DFT results

[DFT-LDA] Ag₂CdSnTe₄ (silver cadmium tin telluride) in I4̄2m: bulk modulus B = 54 GPa
[DFT-LDA] NbIrSi (niobium iridium silicide) in F4̄3m, in the unit cell of NbIrGe (remark: without LO-TO splitting): top zone-centre optical mode = 273 cm^-1
[r²SCAN] Ba₄SeTe₃ in Pmmm: static relative permittivity = 12.6
[GGA-PBEsol] Hf₄CoAl intermetallic in I422: second-order elastic constant C33 = 164.9 GPa, second-order elastic constant C44 = 36.89 GPa, Poisson's ratio (Hill) = 0.388, longitudinal wave velocity of the polycrystalline aggregate = 3.774 km s⁻¹, polycrystalline transverse sound velocity = 1.613 km s⁻¹, θD from elastic constants = 205.8 K
[GGA-PBEsol] Hf₂ZnGa intermetallic in Amm2: mean density of states in a window of roughly ±0.2 eV centred on EF = 0.744 states/eV per atom, average Fermi velocity = 4.064 10⁵ m/s, GH = 69.37 GPa, Young's modulus (Voigt–Reuss–Hill average) = 176.5 GPa, ħω_p (directional average) = 4.749 eV, direction-averaged ρλ = 10.93 10⁻¹⁶ Ω m²
[GGA-PBEsol] Na₂TaBiO₆ (sodium tantalum bismuth oxide) in R3, P = 8 GPa (remark: doubtful: two programs disagree under PBEsol): static relative permittivity = 69.9
[r²SCAN] Ba₂SeS₅ in C2: average S nearest-neighbor distance = 2.137 Å, average Se nearest-neighbor distance = 2.224 Å
[TASK] Ga2B3P5 in Imm2: direction-averaged hole mass mh (harmonic mean) = 0.337 mₑ
[TPSS] B20 PtAl in P213, +3.6% uniaxial strain along [111], other dimensions held: mean density of states in a window of roughly ±0.2 eV centred on EF = 0.224 states/eV per atom, strain energy = 16.17 meV/atom, tension-positive uniaxial stress = 9.381 GPa
[DFT-LDA] RbRuO₃ (rubidium ruthenium oxide) in R3̄m: mean density of states in a window of roughly ±0.4 eV centred on EF = 0.363 states/eV per atom
[MGGAC] Sn2HfSiO8 in C2/m: computed minimum direct band gap = 3.671 eV
[LC-ωPBE+SOC] In2Al5Sb4As3 in R3m, at 2 GPa: computed band gap = 5.39 eV
[GGA-PBEsol] Mg₃Ir₂PtIn₃ intermetallic in P6̄2m: formation energy per atom = -0.35 eV/atom
[PBE0] Cs2Ba2BiSb in P-4m2: bulk modulus B = 17 GPa
[GGA-PBEsol] Ti8Hg in I4/mmm: second-order elastic constant C33 = 129.3 GPa, second-order elastic constant C44 = 81.38 GPa, Poisson's ratio (Hill) = 0.350, longitudinal wave velocity of the polycrystalline aggregate = 5.180 km s⁻¹, polycrystalline transverse sound velocity = 2.490 km s⁻¹, θD from elastic constants = 324.7 K
[SevenNet-l3i5 (machine-learned potential)] Ti₄WCo₃ intermetallic in P4/mmm: frequency of the lowest Γ-point optical mode (negative values denote imaginary frequencies) = 22.12 cm^-1
[BEEF-vdW] hexagonal yttrium(III) oxide in P3̄m1, +1.5% uniaxial deformation along [11̄00]: strain energy = 0.496 meV/atom, tension-positive uniaxial stress = 0.759 GPa
[r²SCAN] aluminum orthotantalate in F4̄3m: mean atomic volume = 23.6 A^3/atom; vs expt.: AlTaO4 (C2/m): volume 11.73 Å³/atom (diffraction)
[r²SCAN] LaLuH₄ (lanthanum lutetium hydride) in P4/mmm, 1:1 superlattice: ρλ product along [001] = 18.05 10⁻¹⁶ Ω m²
[HSE] Hf₆O (hafnium oxide) in P3̄1m: mean atomic volume = 19.7 A^3/atom
[PET-OMat-S (machine-learned potential)] Ca₂Mn₄N₂AsP in Amm2 (remark: not the ground state): GH = 69.67 GPa, Young's modulus (Voigt–Reuss–Hill average) = 178.1 GPa, highest zone-center phonon frequency of the computed cell = 708.0 cm^-1, energy of mixing ΔE_mix (reference states: CaMn₂NP and CaMn₂NAs, both in space group Cmcm) = 1.742 meV/atom, Poisson's ratio (Hill) = 0.278, longitudinal wave velocity of the polycrystalline aggregate = 6.502 km s⁻¹
[r2SCAN-L] ZnZr₂Sn intermetallic in I4/mmm: mean atomic volume = 20.3 A^3/atom
[r2SCAN+SOC] IrPtAl₄ intermetallic in C2/m: formation energy per atom = -0.76 eV/atom
[vdW-DF-C09] zircon (ZrSiO₄), ε_biax = +4.5% in the (110) plane: mean atomic volume = 11.3 A^3/atom; vs expt.: unstrained ZrSiO4 (I41/amd): volume 10.86 Å³/atom (diffraction)
[rigid-ion Morse (force field)] Mg₅ZnO₆ (magnesium zinc oxide) in R32, ε_biax = +0.5% in the (0001) plane: strain energy = 0.448 meV/atom, mean in-plane stress σ∥ (positive = tensile) = 1.268 GPa
[HSEsol] CaYSi₂ (calcium yttrium silicide) in Amm2: computed band gap = 0.00 eV
[GGA-PBEsol] wurtzite CdSe in P63mc, at 2 GPa: GH = 13.16 GPa, Young's modulus (Voigt–Reuss–Hill average) = 36.86 GPa, second-order elastic constant C11 = 79.43 GPa, second-order elastic constant C12 = 55.29 GPa, second-order elastic constant C13 = 47.96 GPa; vs expt.: CdSe (P63mc) at ambient pressure: shear modulus 15 GPa (polycrystal, 298 K), Young's modulus 42 GPa, C12 45.2 GPa; CdSe (hexagonal, P63mc) at ambient pressure: C11 74.6 GPa (298 K, ultrasound); CdSe (hexagonal, point group 6mm, P63mc) at ambient pressure: C13 39.3 GPa (single crystal)
[r²SCAN] RuPt intermetallic in P4/nmm (remark: without LO-TO splitting): top zone-centre optical mode = 241 cm^-1
[r²SCAN] K2PtS2 in Cmc21, at 2 GPa: lattice constant a = 3.598 Å, length of lattice vector b = 11.36 Å, c = 11.61 Å, mass density = 4.724 g cm⁻³, mean nearest-neighbour (NN) spacing = 2.664 Å, minimum first-shell distance around K = 3.058 Å
[r²SCAN] Ga₂AlN₂As in P3m1, P = 6 GPa: mean atomic volume = 13.7 A^3/atom
[PET-OMAD-S (machine-learned potential)] Pb3ZnSTe2Se in Pm: mean atomic volume = 29.8 A^3/atom
[vdW-DF2] GaAl₃Sb₂As₂ in Pmm2: bulk modulus B = 44 GPa